Computed values

| Compound | Space group | System | Theory | Remark | Result | measured |
|---|---|---|---|---|---|---|
| δ1-molybdenum mononitride | - | - | PBE | - | mean atomic volume 10 Å³ per atom | MoN (P63mc): volume = 10.01 Å³/atom (diffraction) |
| fluorite-type nickel disilicide | - | at 3 GPa | PBE | - | calculated band gap 0.0 eV | - |
| alpha-quartz SiO2 | P3121 | +2.4% biaxial strain in the (0001) plane, other dimensions held | PBEsol | doubtful | m_h* (harmonic average over directions) 3.515 m₀ | - |
| rock-salt aluminium nitride | - | -2% biaxial strain in the (001) plane | MEAM (force field) | - | total energy per atom referenced to zero strain 12.41 meV per atom; ⟨σ_∥⟩ (tension positive) -12.21 GPa | - |
| TiO2 | P6222 | - | B3LYP | - | calculated smallest valence-to-conduction band gap at the same k-point 5.200 eV | TiO2 (anatase, I41/amd): smallest direct gap = 3.5 eV |
| GeSiN2O | Cm, monoclinic | +3% uniaxial strain along [010], other dimensions held | optB88-vdW | - | calculated smallest valence-to-conduction band gap at the same k-point 2.997 eV | - |
| B2 RuSc | Pm-3m, cubic | - | PBE | - | mean atomic volume 17 Å³ per atom | volume = 16.43 Å³/atom (diffraction) |
| ordered PbSi1.5Ge2.5 | I-4m2, tetragonal | - | r2SCAN | - | formation energy 0.2 eV atom⁻¹ | - |
| CsCdAs3O6 | R3 | - | PBEsol | doubtful | m_h* (harmonic average over directions) 1.077 m₀ | - |
| Ir (iridium) | P6_3/mmc, hexagonal | - | PBE | - | DOS near E_F (about ±0.2 eV) 1.007 states/eV per atom; mean Fermi velocity ⟨v_F⟩ 5.679 10⁵ m/s | - |
| GeBiSb3Te7 | P3m1, trigonal | -1.2% biaxial strain in the (0001) plane | rev-vdW-DF2 | - | out-of-plane strain normal to (0001) 1.307 % | - |
| Cu2GaInSe4 | I-4, tetragonal | -1.2% biaxial strain in the (001) plane | r2SCAN | doubtful: it includes the strain energy of another functional's geometry | total energy per atom referenced to zero strain 3.348 meV per atom | - |